PET-MAD-S 1.6 (machine-learned potential) gives monoclinic BaSrIn<sub>4</sub>P<sub>4</sub> (#10) an E<sub>f</sub> of -0.78 eV/atom.
HSE06 gives triclinic Rb<sub>2</sub>As<sub>2</sub>SSe<sub>3</sub> (#1) a length of lattice vector a of 6.723 Å, a b of 6.827 Å and a unit-cell edge length c of 7.050 Å.
r2SCAN gives TiV5Ag8 (Amm2) (remark: doubtful) an E<sub>f</sub> of 0.24 eV/atom.
PET-OMAD-S (machine-learned potential) predicts that orthorhombic MoWRu<sub>5</sub>Cu (#38) has a ΔE<sub>mix</sub> vs. Amm2 W<sub>2</sub>Ru<sub>5</sub>Cu and Amm2 Mo<sub>2</sub>Ru<sub>5</sub>Cu of 0.576 meV per atom.
HSE06 gives Sn<sub>As</sub> in monoclinic NaScAs<sub>2</sub>O<sub>7</sub> (#5) (16.7% Sn-doped) a length of lattice vector a of 7.068 Å, a b of 8.752 Å, a unit-cell edge length c of 4.898 Å, an average distance from the dopant site to its 4 nearest neighbors of 1.954 Å and a relative variation of the volume per atom of 2.582 %.
PBEsol predicts that the (10-10) surface plane of hexagonal Y<sub>3</sub>AuAl<sub>3</sub>Ge<sub>2</sub> (#189) (18.1 Å thick film) has a work function φ of 2.96 eV.
HSE06 gives Mg2Zn2CdSe4Te (Cm) (remark: doubtful: it includes the strain energy of another functional's geometry) a ΔE<sub>mix</sub> vs. R3m Mg<sub>2</sub>Zn<sub>3</sub>Se<sub>4</sub>Te and R3m Mg<sub>2</sub>Cd<sub>3</sub>Se<sub>4</sub>Te of 4.172 meV per atom.
PBEsol predicts that a (10-11) thin film of Zr<sub>3</sub>O<sub>2</sub> (≈12 Å thick, Zr → Sn substitution at the outermost Zr sites) has a near-Fermi-level density of states (DOS, window half-width ≈ 0.2 eV) of 0.316 states/eV per atom.
vdW-DF-C09 predicts that monoclinic Tl<sub>2</sub>HfCl<sub>4</sub>I<sub>2</sub> (#12) has an E<sub>f</sub> of -1.65 eV/atom.
r²SCAN+D3(BJ) gives neutral Se<sub>S</sub> in orthorhombic BaLaCuS<sub>2</sub>Se (#63) (36-atom host supercell) a calculated largest energy gap near the Fermi level of 1.538 eV and a calculated energy of the lowest unoccupied state relative to the highest occupied state of 1.538 eV.
HSE06 gives the (110) surface of Pt2PdCu3 (P4/mmm) (3.9 Å film) (remark: doubtful: it includes the strain energy of another functional's geometry) an E<sub>surf</sub> of 1.74 J m-2.
OFR2 gives BaSr4Ca8 (C2/m) a near-Fermi-level density of states (DOS, window half-width ≈ 0.4 eV) of 1.231 states/eV per atom.
PBEsol gives neutral Sr<sub>i</sub> in rhombohedral Sr<sub>4</sub>N<sub>2</sub>BrI (#166) (pure-element reservoirs, 32-atom supercell) a formation energy E<sub>f</sub> of 4.70 eV.
PBEsol predicts that the (11-20) surface plane of hexagonal MnIr<sub>3</sub> (#187) (4.0 Å thick film) has a magnetization M of 0.09 μB per atom.
PBEsol gives monoclinic Ba<sub>2</sub>WO<sub>3</sub>F<sub>4</sub> (#9) (remark: doubtful) a harmonic mean of the directional hole effective masses of 2.555 m₀.
HSE06 predicts that the (100) surface plane of tetragonal Cd<sub>2</sub>SeTe (#129) (4.2 Å thick film) has an ionization energy of 5.21 eV.
PBEsol gives a (010) thin film of MgCdS<sub>2</sub> (≈13 Å thick, Mg → Zn substitution at the outermost Mg sites) an ionization energy of 5.39 eV.
r²SCAN+rVV10+SOC predicts that Sn<sub>In</sub> in monoclinic Hf<sub>5</sub>NbIn<sub>2</sub> (#12) (substituted fraction x = 1/8) (remark: doubtful: it includes the strain energy of another functional's geometry) has a substitution energy of -0.10 eV.
BLYP predicts that an isolated sheet of Bi<sub>2</sub>SSeI<sub>2</sub> (remark: doubtful) has an ionization energy of 5.78 eV.
r2SCAN predicts that Ta substituting for Se in AgAlSe2O8 (C2/m) (1 in 8) has a length of lattice vector a of 8.167 Å, a b of 5.391 Å, a unit-cell edge length c of 7.118 Å, an average distance from the dopant site to its 4 nearest neighbors of 1.842 Å and a relative variation of the volume per atom of 0.671 %.
HSE06 predicts that Bi<sub>Ge</sub> in tetragonal Ni<sub>9</sub>Ge<sub>2</sub>As (#123) (substituted fraction x = 1/8) has a substitution energy of 1.96 eV.
r2SCAN predicts that the (11-20) surface of Ca2LuSbO6 (R-3) (11.4 Å film) has an ionization energy of 5.92 eV.
GW (G0W0 from PBEsol) gives P<sub>As</sub> in monoclinic TeAsI (#12) (substituted fraction x = 1/12) a calculated largest energy gap near the Fermi level of 0.835 eV and a calculated energy of the lowest unoccupied state relative to the highest occupied state of 0.835 eV.
optB88-vdW predicts that η-trimanganese dinitride has a near-Fermi-level density of states (DOS, window half-width ≈ 0.4 eV) of 0.560 states/eV per atom and a largest on-site spin moment of 3.127 Bohr magnetons. As measured, Mn3N2 (I4/mmm) has an ordered moment of 3.4 μB (for Mn, 11 K, neutron powder diffraction).
PBEsol+DMFT gives the (010) surface plane of orthorhombic K<sub>2</sub>VCl<sub>3</sub>F (#71) (7.3 Å thick film) (remark: not the ground state) a largest lasting magnetic moment of any d shell in the paramagnetic regime of 2.970 Bohr magnetons and a maximum instantaneous local moment of a d shell of 3.019 Bohr magnetons.
HSE06 gives monoclinic Hf<sub>2</sub>Zr<sub>2</sub>Zn<sub>2</sub>In<sub>5</sub> (#6) a cell volume per atom of 20.7 Å^3/atom.
r2SCAN gives hexagonal Zr<sub>4</sub>SnC<sub>2</sub>Sb (#187) an E<sub>f</sub> of -0.92 eV/atom.
PET-OMat-S (machine-learned potential) predicts that PtCoCu2Al4 (I4/mmm) has a B<sub>0</sub> of 144 GPa.
r2SCAN predicts that the (010) surface of TiBi2 (Fddd) (7.6 Å film) has an E<sub>surf</sub> of 0.76 J m-2.
HSE06 predicts that ScNb2Al (P4/mmm) has a near-Fermi-level density of states (DOS, window half-width ≈ 0.4 eV) of 0.616 states/eV per atom.
r2SCAN gives Mn substituting for Ni in NiFe (P63/mmc) (1 in 18) (remark: doubtful) a cell spin magnetic moment of 65.41 Bohr magnetons.
HSE06 predicts that the (100) surface plane of tetragonal Zr<sub>2</sub>Sn (#129) (8.1 Å thick film) has a calculated band gap of 0.00 eV.